Ba$_2$LaNbO$_6$ (space group C2/m), under uniaxial strain of +3% in the [010] direction by r2SCAN => volume 16 Å³ per atom [experiment: unstrained Ba2LaNbO6 (C2/m): volume = 16.10 Å³/atom (diffraction)]
In$_2$Al$_5$Sb$_6$As (space group R3m), -3% isotropic strain within the (0001) plane by PBEsol => volume 29 Å³ per atom
SbTeBr (space group P3m1) by rev-vdW-DF2 => volume 33 Å³ per atom
MgIr$_2$Sn$_2$ (space group Pmmn) by optB88-vdW => volume 20 Å³ per atom
VMnFeGa (space group F$\bar{4}$3m), under uniaxial strain of +2.4% in the [111] direction by PBEsol => volume 12 Å³ per atom
SrZrFe$_4$Ge$_4$ (space group C2/m) by MACE-MPA-0 (machine-learned potential) (remark: doubtful: it relaxed to a cell whose proportions differ from the given one's by over 8%) => volume 16 Å³ per atom
SnHg$_5$SeTe$_5$ (space group Pm) by r2SCAN => volume 29 Å³ per atom
Re$_3$Ru (space group Imm2) by r2SCAN => volume 14 Å³ per atom
C$_6$H$_7$N$_3$OS (space group P2$_1$/c), at 1 GPa by r²SCAN+D3(BJ)-ATM => volume 10 Å³ per atom [experiment: C6H7N3OS (P21/c) at ambient pressure: volume = 10.88 Å³/atom (293 K, diffraction)]
VTi$_2$Si$_3$C$_6$ (space group P3m1), at 2 GPa by PBEsol => volume 11 Å³ per atom
Pd$_2$GeS$_6$ (space group C2/m) by r²SCAN+D3(BJ) => volume 19 Å³ per atom
UIr$_2$Si$_2$ (space group P4/nmm) by PBEsol (remark: not the ground state) => volume 16 Å³ per atom [experiment: volume = 16.25 Å³/atom (diffraction)]